Computed values

At the MACE-MPA-0 (a learned potential that was trained on PBE), at its own relaxed structure and not DFT's level, zinc blende CuF shows a mean atomic volume of 13.8 Å^3/atom. At the RPBE level, alpha-NaVO3 (C2/c) shows a mean atomic volume of 15.9 Å^3/atom. Measurements on NaVO3 (Cc) find a volume of 13.74 Å³/atom (diffraction). At the r2SCAN+D3 level, C2 Lu1 Ni1 (Amm2) shows a mean atomic volume of 11.3 Å^3/atom. At the vdW-DF2 level, Ba2 Cu1 O6 Te1 (C2/m) (remark: it relaxed far from the starting structure) shows a mean atomic volume of 16.0 Å^3/atom. When Ba2 Cu1 O6 Te1 (I4/m) is measured, the volume is 13.50 Å³/atom (diffraction).